Calculated properties

Sc5AlN6 (space group P2/m); MACE-MPA-0 (machine-learned potential) (remark: without LO-TO splitting); highest-frequency Γ mode without LO–TO splitting 667 cm-1
SnO2 (tin dioxide) (space group Pnma), on the lattice of PbO2; r2SCAN meta-GGA (remark: without LO-TO splitting); highest-frequency Γ mode without LO–TO splitting 606 cm-1 [expt.: unstrained SnO2 (P42/mnm): highest zone-centre phonon 781 cm⁻¹ (Raman)]
rubidium tin phosphide Rb4SnP2 (space group R-3m); DFT (PBEsol) (remark: without LO-TO splitting); highest-frequency Γ mode without LO–TO splitting 296 cm-1
ZrPd2Ga (space group Fm-3m); DFT-LDA (remark: without LO-TO splitting); highest-frequency Γ mode without LO–TO splitting 187 cm-1
AsBr3Sr3 (space group Pm-3m); r2SCAN+D3(BJ) (remark: without LO-TO splitting); highest-frequency Γ mode without LO–TO splitting 156 cm-1
Li3PSe4 (lithium tetraselenophosphate) (space group P-43m); DFT-LDA (remark: without LO-TO splitting); highest-frequency Γ mode without LO–TO splitting 468 cm-1
S5Sn3Te (space group Cm), on the lattice of W3S5Te; rVV10 (remark: without LO-TO splitting); highest-frequency Γ mode without LO–TO splitting 377 cm-1
Sr2CuO3 (distrontium cuprate) (space group Immm), -1% biaxial strain in the (010) plane; HSE06 hybrid DFT (remark: without LO-TO splitting); highest-frequency Γ mode without LO–TO splitting 504 cm-1
beryllium cadmium selenide BeCdSe2 (space group Pmc21); r2SCAN meta-GGA (remark: without LO-TO splitting); highest-frequency Γ mode without LO–TO splitting 514 cm-1
cesium strontium calcium chloride Cs2SrCaCl6 (space group Fm-3m); r2SCAN meta-GGA (remark: without LO-TO splitting); highest-frequency Γ mode without LO–TO splitting 271 cm-1
WO3 (tungsten trioxide) (space group P-421m), +1.5% biaxial strain in the (001) plane; MACE-MPA-0 (machine-learned potential) (remark: doubtful; without LO-TO splitting); highest-frequency Γ mode without LO–TO splitting 951 cm-1
GeSi3 (space group P-4m2), -0.75% biaxial strain in the (001) plane; r2SCAN meta-GGA (remark: without LO-TO splitting); highest-frequency Γ mode without LO–TO splitting 500 cm-1 [expt.: Si0.75Ge0.25 (diamond-type random alloy, Fd-3m): highest zone-centre phonon 502 cm⁻¹ (film, 300 K, Raman scattering)]
Al2AsGa2N3 (space group P3m1), at 10 GPa; PET-MAD-S 1.6 (machine-learned potential) (remark: without LO-TO splitting); highest-frequency Γ mode without LO–TO splitting 743 cm-1
Hg4MgSTe4 (space group I-4m2); DFT-LDA (remark: without LO-TO splitting); highest-frequency Γ mode without LO–TO splitting 283 cm-1
silver rhodium copper silicide AgRhCuSi (space group F-43m); PET-MAD-S 1.6 (machine-learned potential) (remark: without LO-TO splitting); highest-frequency Γ mode without LO–TO splitting 227 cm-1
BCTaV (space group P-6m2); MACE-MPA-0 (machine-learned potential) (remark: without LO-TO splitting); highest-frequency Γ mode without LO–TO splitting 657 cm-1
V2Nb2CN (space group P3m1); PET-MAD-S 1.6 (machine-learned potential) (remark: without LO-TO splitting); highest-frequency Γ mode without LO–TO splitting 643 cm-1
GaIn3P2Sb2 (space group R3m), +2.4% biaxial strain in the (0001) plane; SevenNet-0 (machine-learned potential) (remark: without LO-TO splitting); highest-frequency Γ mode without LO–TO splitting 337 cm-1
Nb5Cr intermetallic (space group Cmmm); MACE-MPA-0 (machine-learned potential) (remark: without LO-TO splitting); highest-frequency Γ mode without LO–TO splitting 226 cm-1
mercury magnesium zinc sulfide Hg2MgZn3S6 (space group Cm); PET-OMat-S (machine-learned potential) (remark: without LO-TO splitting); highest-frequency Γ mode without LO–TO splitting 342 cm-1
AgAlS2 (silver aluminum sulfide) (space group P3m1), -1% biaxial strain in the (10-10) plane; PET-OMAD-S (machine-learned potential) (remark: without LO-TO splitting); highest-frequency Γ mode without LO–TO splitting 448 cm-1
rubidium strontium antimonide RbSrSb (space group P4/nmm); PET-OMat-S (machine-learned potential) (remark: without LO-TO splitting); highest-frequency Γ mode without LO–TO splitting 132 cm-1
silver indium bromide AgInBr4 (space group I-4), at 3 GPa; HSE06 hybrid DFT (remark: without LO-TO splitting); highest-frequency Γ mode without LO–TO splitting 235 cm-1
Ti5Ru (space group Cmmm), +3% uniaxial strain along [100]; HSE06 hybrid DFT (remark: without LO-TO splitting); highest-frequency Γ mode without LO–TO splitting 267 cm-1
Sb4O2S2TeSe (space group Cm), -2% uniaxial strain along [010]; PET-OMat-S+D3(BJ) (machine-learned potential) (remark: without LO-TO splitting); highest-frequency Γ mode without LO–TO splitting 592 cm-1
Ru (ruthenium), -2% uniaxial strain along [1-100]; GFN1-xTB (tight binding) (remark: without LO-TO splitting); highest-frequency Γ mode without LO–TO splitting 194 cm-1
K6O2S (space group P-31m), at 3 GPa; SG4 (remark: without LO-TO splitting); highest-frequency Γ mode without LO–TO splitting 333 cm-1
H2SeSi (space group Cm), on the lattice of SiSH2; rVV10 (remark: without LO-TO splitting); highest-frequency Γ mode without LO–TO splitting 4249 cm-1
WMo5 intermetallic (space group Cmmm); EAM (force field) (remark: without LO-TO splitting); highest-frequency Γ mode without LO–TO splitting 282 cm-1
GeSi5C2 (space group Amm2), on the lattice of SnSi5C2; PET-OMAD-S (machine-learned potential) (remark: without LO-TO splitting); highest-frequency Γ mode without LO–TO splitting 723 cm-1
Sn2GeSi9 (space group P3m1), +1.2% uniaxial strain along [0001]; r2SCAN meta-GGA (remark: without LO-TO splitting); highest-frequency Γ mode without LO–TO splitting 471 cm-1
Ag2BiGaSe4 (space group I-4), on the lattice of Ag2InGaSe4; PET-MAD-S 1.6 (machine-learned potential) (remark: without LO-TO splitting); highest-frequency Γ mode without LO–TO splitting 251 cm-1